We ran HSE on MgBeZn2S4 in P3m1 and found that its a is 3.772 Å, its unit cell dimension c is 12.47 Å, its density is 3.158 g/cc and its average nearest-neighbor distance ⟨dNN⟩ is 2.270 Å.
We ran r²SCAN on Ta2V3Al in R-3m and found that its a is 4.907 Å, its unit cell dimension c is 13.00 Å, its density is 9.956 g/cc, its average nearest-neighbor distance ⟨dNN⟩ is 2.620 Å and its average distance between Ta and its 16 nearest neighbours is 2.989 Å.
We ran r²SCAN on NaZnAsO4 in I-4 and found that its a is 5.083 Å, its unit cell dimension c is 7.704 Å, its density is 3.791 g/cc and its average nearest-neighbor distance ⟨dNN⟩ is 1.826 Å.
We ran GGA-PBEsol on AlAg in Pmmn, no. 59 and found that its a is 3.038 Å, its unit-cell edge length b is 3.885 Å, its unit cell dimension c is 5.452 Å, its density is 6.960 g/cc and its average nearest-neighbor distance ⟨dNN⟩ is 2.697 Å.
We ran r²SCAN on CuPt-ordered AlInP2 ((0001) plane strained biaxially by -2%) and found that its a is 3.937 Å, its unit cell dimension c is 19.95 Å, its density is 3.791 g/cc, its average nearest-neighbor distance ⟨dNN⟩ is 2.394 Å, its shortest bond length from P to its first coordination sphere is 2.350 Å and its maximum first-shell P–neighbour separation r_max is 2.550 Å.
We ran r²SCAN on LaSeO3F in P-1, no. 2 ([001] axis strained uniaxially by -3%) and found that its a is 4.595 Å, its unit-cell edge length b is 6.783 Å, its density is 4.285 g/cc, its average nearest-neighbor distance ⟨dNN⟩ is 1.910 Å, its shortest bond length from F to its first coordination sphere is 2.334 Å and its maximum first-shell F–neighbour separation r_max is 2.339 Å.
We ran r²SCAN on AlCo2Ta in Fm-3m, no. 225 and found that its a is 5.921 Å, its density is 10.43 g/cc, its average nearest-neighbor distance ⟨dNN⟩ is 2.564 Å, its shortest bond length from Ta to its first coordination sphere is 2.564 Å and its maximum first-shell Ta–neighbour separation r_max is 2.564 Å. Measurements on it find a = 5.93 Å (298 K).
We ran r2SCAN+D3(BJ) on beta-As2Te3 in R-3m (-4.5% uniaxial strain along [0001]) and found that its a is 4.086 Å, its unit cell dimension c is 28.35 Å, its density is 6.473 g/cc, its average nearest-neighbor distance ⟨dNN⟩ is 2.859 Å, its shortest bond length from As to its first coordination sphere is 2.832 Å and its maximum first-shell As–neighbour separation r_max is 2.968 Å. When unstrained As2Te3 (R-3m) is measured, a = 4.047, c = 29.492 Å (300 K, powder diffraction). When unstrained As2Te3 (monoclinic, C2/m) is measured, the density is 6.25 g/cm³.
We ran r²SCAN on PbCaK2O4 in P2/m, no. 10 and found that its a is 5.912 Å, its unit-cell edge length b is 3.456 Å, its unit cell dimension c is 6.463 Å, its density is 5.140 g/cc, its average nearest-neighbor distance ⟨dNN⟩ is 2.357 Å and its conventional unit-cell parameter β is 107.7 deg.
When Ga4HgP4Se in R3m, no. 160 ((0001) plane strained biaxially by +0.75%) is calculated with HSE, the a is 3.945 Å, the unit cell dimension c is 49.12 Å, the density is 5.135 g/cc, the average nearest-neighbor distance ⟨dNN⟩ is 2.391 Å, the shortest bond length from Hg to its first coordination sphere is 2.444 Å and the maximum first-shell Hg–neighbour separation r_max is 2.667 Å.
When HgCd3S2Te2 in P3m1, no. 156 (P = 6 GPa) is calculated with HSE, the a is 4.247 Å, the unit cell dimension c is 14.00 Å, the density is 6.512 g/cc, the average nearest-neighbor distance ⟨dNN⟩ is 2.546 Å and the mean bond length between the Hg site and its 4 nearest neighbours is 2.652 Å.
We ran r²SCAN on Ge4AsP3 in I4mm (at 9 GPa) and found that its a is 4.943 Å, its unit cell dimension c is 11.04 Å, its density is 5.643 g/cc, its average nearest-neighbor distance ⟨dNN⟩ is 2.354 Å, its shortest bond length from As to its first coordination sphere is 2.418 Å and its maximum first-shell As–neighbour separation r_max is 2.517 Å.
When potassium nitrite in C2, no. 5 is calculated with GGA-PBEsol, the a is 7.069 Å, the unit-cell edge length b is 4.692 Å, the unit cell dimension c is 4.587 Å, the density is 1.944 g/cc, the average nearest-neighbor distance ⟨dNN⟩ is 1.633 Å and the conventional unit-cell parameter β is 107.2 deg. When KNO2 (monoclinic, Cm) is measured, the density is 1.915 g/cm³.
We ran HSE on CdBa2Sb2 in Cmc21, no. 36 and found that its a is 4.906 Å, its unit-cell edge length b is 18.40 Å, its unit cell dimension c is 8.501 Å, its density is 5.458 g/cc, its average nearest-neighbor distance ⟨dNN⟩ is 3.147 Å and its average distance between Ba and its 5 nearest neighbours is 3.510 Å.
When YLa5O9 in P31m, no. 157 is calculated with HSE, the a is 6.717 Å, the unit cell dimension c is 6.082 Å, the density is 6.480 g/cc and the average nearest-neighbor distance ⟨dNN⟩ is 2.367 Å.
When AgZrMg in P63/mmc, no. 194 is calculated with r²SCAN, the a is 4.880 Å, the unit cell dimension c is 5.726 Å, the density is 6.282 g/cc and the average nearest-neighbor distance ⟨dNN⟩ is 2.833 Å.
When AlIn4P4As in I-4m2, no. 119 (P = 1 GPa) is calculated with r²SCAN, the a is 4.121 Å, the unit cell dimension c is 29.16 Å, the density is 4.594 g/cc, the average nearest-neighbor distance ⟨dNN⟩ is 2.505 Å and the mean bond length between the Al site and its 4 nearest neighbours is 2.405 Å.
We ran HSE on Zr2La2O5Te2 in I4/mmm, no. 139 and found that its a is 4.095 Å, its unit cell dimension c is 27.57 Å, its density is 5.716 g/cc, its average nearest-neighbor distance ⟨dNN⟩ is 2.349 Å, its shortest bond length from Zr to its first coordination sphere is 1.941 Å and its maximum first-shell Zr–neighbour separation r_max is 2.107 Å.
When HgCs2GeSe4 in I-42m, no. 121 ([110] axis strained uniaxially by -3.6%) is calculated with r²SCAN, the a is 8.585 Å, the unit cell dimension c is 7.142 Å, the density is 5.404 g/cc, the average nearest-neighbor distance ⟨dNN⟩ is 2.728 Å, the shortest bond length from Hg to its first coordination sphere is 2.736 Å and the maximum first-shell Hg–neighbour separation r_max is 2.741 Å.
We ran r²SCAN on Zr2AuAg in P4mm and found that its a is 3.511 Å, its unit cell dimension c is 6.469 Å, its density is 10.15 g/cc and its average nearest-neighbor distance ⟨dNN⟩ is 2.904 Å.
We ran r2SCAN+D3(BJ) on 4H-SnS2 in P63mc and found that its a is 3.658 Å, its unit cell dimension c is 11.90 Å, its density is 4.403 g/cc, its average nearest-neighbor distance ⟨dNN⟩ is 2.569 Å, its shortest bond length from S to its first coordination sphere is 2.568 Å and its maximum first-shell S–neighbour separation r_max is 2.569 Å. In experiments on SnS2 (P63mc), a = 3.649 Å (C27 polytype). In experiments on SnS2 (P-3m1), the density is 4.6 g/cm³.
We ran HSE on MoGaO4F in P4/nmm, no. 129 (P = 4 GPa) and found that its a is 6.714 Å, its unit cell dimension c is 3.935 Å, its density is 4.656 g/cc, its average nearest-neighbor distance ⟨dNN⟩ is 1.795 Å, its shortest bond length from Mo to its first coordination sphere is 1.744 Å and its maximum first-shell Mo–neighbour separation r_max is 1.744 Å.
We ran HSE on ZnCd3Se4 in I-42m, no. 121 and found that its a is 6.034 Å, its unit cell dimension c is 12.04 Å, its density is 5.442 g/cc and its average nearest-neighbor distance ⟨dNN⟩ is 2.548 Å.
We ran HSE on AgCu2VSe4 in P-42m and found that its a is 5.697 Å, its unit cell dimension c is 6.166 Å, its density is 4.993 g/cc and its average nearest-neighbor distance ⟨dNN⟩ is 2.386 Å.
When Al3AgFe2 in P4/mmm, no. 123 is calculated with GGA-PBEsol, the a is 2.859 Å, the unit cell dimension c is 9.485 Å, the density is 6.434 g/cc, the average nearest-neighbor distance ⟨dNN⟩ is 2.503 Å and the average distance between Fe and its 8 nearest neighbours is 2.453 Å.
We ran HSE on Al4InAs2Sb3 in Cm, no. 8 ([010] axis strained uniaxially by +2%) and found that its a is 14.09 Å, its unit-cell edge length b is 4.359 Å, its unit cell dimension c is 10.44 Å, its density is 4.407 g/cc, its average nearest-neighbor distance ⟨dNN⟩ is 2.573 Å and its shortest bond length from In to its first coordination sphere is 2.778 Å.
When magnesium germanium nitride in I-42d, no. 122 ((110) plane strained biaxially by -1.2%) is calculated with r²SCAN, the a is 4.670 Å, the unit cell dimension c is 8.474 Å, the density is 4.492 g/cc, the average nearest-neighbor distance ⟨dNN⟩ is 1.912 Å, the shortest bond length from Mg to its first coordination sphere is 2.064 Å and the maximum first-shell Mg–neighbour separation r_max is 2.077 Å. When unstrained MgGeN2 (Pna21) is measured, the density is 4.41 g/cm³ (X-ray density, X-ray powder diffraction).
We ran r²SCAN on Al2Te3 in Cc and found that its a is 7.321 Å, its unit-cell edge length b is 12.87 Å, its unit cell dimension c is 7.284 Å, its density is 4.459 g/cc, its average nearest-neighbor distance ⟨dNN⟩ is 2.599 Å and its conventional unit-cell parameter β is 108.5 deg. When Al2Te3 (hexagonal) is measured, the density is 4.5 g/cm³ (298 K).
When SnP in Cm is calculated with r2SCAN+rVV10, the a is 6.788 Å, the unit-cell edge length b is 3.920 Å, the unit cell dimension c is 8.314 Å, the density is 4.671 g/cc, the average nearest-neighbor distance ⟨dNN⟩ is 2.535 Å and the average distance between Sn and its 3 nearest neighbours is 2.535 Å. Measurements on SnP (GeP type, tetragonal, I4mm) find a density of 5.68 g/cm³ (high-pressure phase quenched to ambient, powder X-ray diffraction).
When AlGa2P2As in Cm, no. 8 ([100] axis strained uniaxially by -0.8%) is calculated with r²SCAN, the a is 20.15 Å, the unit-cell edge length b is 3.922 Å, the unit cell dimension c is 6.766 Å, the density is 3.988 g/cc, the average nearest-neighbor distance ⟨dNN⟩ is 2.375 Å and the shortest bond length from Al to its first coordination sphere is 2.363 Å.
When Ga2MgSe2Te2 in P1, no. 1 is calculated with r²SCAN, the a is 5.965 Å, the unit-cell edge length b is 6.034 Å, the unit cell dimension c is 6.982 Å, the density is 4.697 g/cc and the average nearest-neighbor distance ⟨dNN⟩ is 2.511 Å.
We ran r²SCAN on NiAs-type SnIr in P63/mmc, no. 194 (P = 3 GPa) and found that its a is 3.965 Å, its unit cell dimension c is 5.610 Å, its density is 13.52 g/cc, its average nearest-neighbor distance ⟨dNN⟩ is 2.685 Å, its shortest bond length from Sn to its first coordination sphere is 2.685 Å and its maximum first-shell Sn–neighbour separation r_max is 2.685 Å. In experiments on SnIr (NiAs type, P63/mmc) at ambient pressure, a = 3.99 Å.